{"compound": "tetragonal Sr2AlTaO6", "space_group": "I4/m, tetragonal", "system": "constrained to the Sr2AlBiO6 lattice", "method": "hybrid DFT (HSE06)", "remark": "doubtful", "theoretical bandgap energy [eV]": 5.13}
{"compound": "tetragonal SrHfO3", "space_group": "I4/mcm", "method": "DD-RSH-CAM", "theoretical bandgap energy [eV]": 6.99, "measured": "SrHfO3 (cubic perovskite, Pm-3m): band gap = 6.1 eV"}
{"compound": "SbF3", "space_group": "Ama2", "system": "at 2 GPa", "method": "DFT (LDA)", "theoretical bandgap energy [eV]": 4.40, "measured": "SbF3 (Ama2) at ambient pressure: optical gap = 4.3 eV (UV-vis-NIR absorption edge)"}
{"compound": "W3N2", "space_group": "R-3c", "method": "HISS+SOC", "theoretical bandgap energy [eV]": 0.00}